Cu4FeLa4BaO13 (P4/m), neutral O vacancy (next to 1 Cu and 1 Fe), 46-atom simulation cell by r²SCAN (remark: doubtful) -> total spin magnetic moment of the cell 10.13 μB
zirconium diselenide (P-6m2), two-dimensional (2D) nanosheet, 3L by HSE03 -> calculated E_gap 0.4 eV [measured: ZrSe2 (P-3m1): band gap = 1.1 eV (film, doped, 1 layer, 300 K, ARPES)]
Cu2AuSiS4 (I-42m) by MACE-MPA-0 (machine-learned potential) -> elastic stiffness constant C44 26.92 GPa, Poisson's ratio νH in the Hill approximation 0.373, polycrystalline longitudinal sound velocity 4.413 km s⁻¹, transverse elastic wave velocity in the polycrystal 1.987 km s⁻¹, Debye temperature from elastic wave velocities 250.0 K
Ca2CdSb2 (Pnma), (010) surface, 9.2 Å film by r²SCAN -> calculated E_gap 1.0 eV
NiTiGe, slab cut parallel to the (110) plane, ~8 Å thick, indexed on the ordered crystal's axes by HSE06 -> valence band maximum below the vacuum level 4.3 eV
Bi4S3Te3 (Cm), neutral Te-on-Bi antisite (site 3 of 4), 30-atom cell, from the pure elements by PET-OMat-S+D3(BJ) (machine-learned potential) -> formation energy 1.5 eV
GaAu (11-20) (P63/mmc), film thickness 5.8 Å by HSE06 -> vacuum work function 4.3 eV
GaZnSc2 (P4/mmm), Al-for-Ga substitution, on 1 of 8 sublattice sites by PET-OMat-S (machine-learned potential) -> ΔE_sub 0.3 eV